Compound & Space group & Theory & Formation energy from the elements [eV atom⁻¹] & measured \\
\hline
cubic barium zirconium oxide & - & r²SCAN+rVV10 & -3.7 & formation enthalpy = -1780 kJ/mol, or -3.689 eV/atom (298 K, Barin's thermochemical tables) \\
Zr6C3O2 & C2/m & r²SCAN & -1.7 & - \\
Ta$_2$O$_5$ (ditantalum pentoxide) & No. 5 & r²SCAN & -2.7 & Ta2O5 (phase not stated): formation enthalpy = -2050 kJ/mol (298 K) \\
Ni$_2$O$_9$V$_4$ & No. 9 & r²SCAN+U & -2.1 & - \\
As$_4$ThY$_3$ & No. 65 & r²SCAN & -1.8 & - \\
strontium vanadate fluorapatite (Sr$_5$V$_3$O$_{12}$F) & - & r²SCAN & -3.2 & - \\
BLiSi & No. 216 & r²SCAN+rVV10 & -0.2 & - \\
Cu$_2$MnTe$_4$Zn & No. 121 & r²SCAN & -0.3 & - \\
GeHfS$_3$ & No. 62 & r²SCAN+rVV10 & -1.2 & - \\
Ge$_2$Te$_4$Zr$_5$ & No. 166 & r²SCAN+D4 & -1.0 & - \\
BGa$_2$O$_{12}$P$_3$ & No. 176 & r²SCANh & -2.4 & - \\
CoPd & No. 63 & r²SCAN & 0.0 & - \\